Calculated properties

tetragonal PdCo₂FeN in P4/mmm | r²SCAN | lattice parameter along the a axis: 3.767 angstrom | unit-cell parameter c: 3.887 angstrom | crystallographic density Dx: 8.853 g/cm3 | mean nearest-neighbour distance: 2.052 angstrom
monoclinic Al₃In₃P₅Sb in Cm | HSE06 | lattice parameter along the a axis: 15.17 angstrom | unit-cell parameter b: 4.085 angstrom | unit-cell parameter c: 9.774 angstrom | crystallographic density Dx: 3.993 g/cm3 | mean nearest-neighbour distance: 2.442 angstrom | β (conventional cell): 105.5 degrees
tetragonal SnZnCu₂S₄ in I4̄, -4.5% uniaxial strain along [001] | r²SCAN | lattice parameter along the a axis: 5.511 angstrom | unit-cell parameter c: 10.34 angstrom | crystallographic density Dx: 4.648 g/cm3 | mean nearest-neighbour distance: 2.317 angstrom | smallest first-neighbour distance of copper: 2.294 angstrom | d_max from Cu to its first coordination shell: 2.297 angstrom; vs lab value: unstrained SnZnCu2S4 (kesterite, I-4): a = 5.427, c = 10.84 Å; unstrained SnZnCu2S4 (tetragonal, I-4): density 4.49 g/cm³
orthorhombic Al₃P₂As in Imm2, -0.8% biaxial strain in the (001) plane | r²SCAN | lattice parameter along the a axis: 3.887 angstrom | unit-cell parameter b: 11.65 angstrom | unit-cell parameter c: 5.579 angstrom | crystallographic density Dx: 2.862 g/cm3 | mean nearest-neighbour distance: 2.376 angstrom | smallest first-neighbour distance of aluminum: 2.365 angstrom
orthorhombic Al₃NPAs in Imm2 | r²SCAN | lattice parameter along the a axis: 3.676 angstrom | unit-cell parameter b: 3.679 angstrom | unit-cell parameter c: 15.15 angstrom | crystallographic density Dx: 3.257 g/cm3 | mean nearest-neighbour distance: 2.183 angstrom | smallest first-neighbour distance of arsenic: 2.379 angstrom
CuAu-ordered InCuS₂ in P4̄m2 | r²SCAN | lattice parameter along the a axis: 3.932 angstrom | unit-cell parameter c: 5.489 angstrom | crystallographic density Dx: 4.745 g/cm3 | mean nearest-neighbour distance: 2.357 angstrom; vs lab value: a = 3.932, c = 5.498 Å (single crystal, single-crystal X-ray diffraction); InCuS2 (chalcopyrite, I-42d): density 4.75 g/cm³
tetragonal MoW₂Ta₃ in P4/mmm | r²SCAN | lattice parameter along the a axis: 3.222 angstrom | unit-cell parameter c: 9.670 angstrom | crystallographic density Dx: 16.65 g/cm3 | mean nearest-neighbour distance: 2.788 angstrom
chalcopyrite CuBSe2 in I-42d | r²SCAN | lattice parameter along the a axis: 5.287 angstrom | unit-cell parameter c: 9.673 angstrom | crystallographic density Dx: 5.708 g/cm3 | mean nearest-neighbour distance: 2.162 angstrom | smallest first-neighbour distance of copper: 2.380 angstrom | d_max from Cu to its first coordination shell: 2.380 angstrom
half-Heusler TiPtGe in F-43m, at 15 GPa | r²SCAN | lattice parameter along the a axis: 5.803 angstrom | crystallographic density Dx: 10.73 g/cm3 | mean nearest-neighbour distance: 2.513 angstrom | smallest first-neighbour distance of platinum: 2.513 angstrom | d_max from Pt to its first coordination shell: 2.513 angstrom | relative volume change: -7.234 %; vs lab value: TiPtGe (F-43m) at ambient pressure: a = 5.935 Å (powder, diffraction)
monoclinic ZrYAs₂ in C2/m | r²SCAN | lattice parameter along the a axis: 6.865 angstrom | unit-cell parameter b: 3.963 angstrom | unit-cell parameter c: 6.928 angstrom | crystallographic density Dx: 6.161 g/cm3 | mean nearest-neighbour distance: 2.786 angstrom | average nearest-neighbor distance around As (CN = 6): 2.813 angstrom
GaAl3N4 in P-43m, -0.75% biaxial strain in the (111) plane | r²SCAN | lattice parameter along the a axis: 4.383 angstrom | crystallographic density Dx: 4.076 g/cm3 | mean nearest-neighbour distance: 1.889 angstrom | smallest first-neighbour distance of nitrogen: 1.881 angstrom | d_max from N to its first coordination shell: 1.948 angstrom | strain component in the direction normal to (111): 0.283 %
zinc-blende BeSe in F4̄3m | r²SCAN | lattice parameter along the a axis: 5.168 angstrom | crystallographic density Dx: 4.235 g/cm3 | mean nearest-neighbour distance: 2.238 angstrom | average nearest-neighbor distance around Se (CN = 4): 2.238 angstrom; vs lab value: a = 5.139 Å (sphalerite, 298 K), density 4.315 g/cm³ (sphalerite)